Computed values

Within r2SCAN, TlLuBeF6 (P21/m) is found to have a calculated least direct gap of 6.07 eV and a calculated band gap with spin-orbit coupling of 5.47 eV. Li2CdZnF6 (R3) was studied in HSE06, where its calculated least direct gap equals 6.34 eV and its calculated band gap with spin-orbit coupling equals 6.32 eV. Within HSE06, Na3NbSe4 (P-43m) is found to have a calculated least direct gap of 3.42 eV and a calculated band gap with spin-orbit coupling of 3.21 eV. Na3DyBi2S6 (C2/m) was studied in HSE06 (remark: 4f levels left out), where its calculated least direct gap equals 2.96 eV. Within HSE06, LiLaPH (P4/nmm) is found to have a calculated least direct gap of 1.01 eV and a calculated band gap with spin-orbit coupling of 0.94 eV. RbNa3Ga4Se6 (C2/m) was studied in HSE06, where its calculated least direct gap equals 2.11 eV and its calculated band gap with spin-orbit coupling equals 2.07 eV. HfTiO4 (P1) was studied in GW (G₀W₀@r²SCAN), where its calculated least direct gap equals 4.89 eV, its quasiparticle weight at valence top equals 0.75, its quasiparticle weight at conduction bottom equals 0.74, its calculated band gap with spin-orbit coupling equals 4.89 eV and its calculated least direct gap with spin-orbit coupling equals 4.89 eV. Experiment gives HfTiO4 (orthorhombic, Pbcn) an optical gap of 3.42 eV (film, annealed, indirect allowed transition, XPS Hf:Ti 0.38:0.62, optical absorption). Within r²SCAN+rVV10, Gd4Po3S4 (C2/m) is found to have a calculated least direct gap of 1.35 eV and a calculated band gap with spin-orbit coupling of 1.08 eV. silicon(IV) oxide (I-42d) was studied in HSE06, where its calculated least direct gap equals 7.71 eV and its calculated band gap with spin-orbit coupling equals 7.71 eV. Experimentally, SiO2 (P42/mnm) has an optical gap of 8.75 eV (single crystal, 290 K, optical absorption threshold). Experimentally, SiO2 (amorphous, fused silica) has a band gap of 9.0 eV (298 K). C8H11NO7 (P-1) was studied in HSE06, where its calculated least direct gap equals 2.70 eV and its calculated band gap with spin-orbit coupling equals 2.70 eV. Within HSE06, caesium triborate (P2_12_12_1) is found to have a calculated least direct gap of 7.25 eV and a calculated band gap with spin-orbit coupling of 7.21 eV. When it is measured, the optical gap is 7.42 eV (absorption edge). Within HSE06, (NH4)2Zn5(HPO3)6·4H2O (P-1) is found to have a calculated least direct gap of 7.22 eV and a calculated band gap with spin-orbit coupling of 7.22 eV.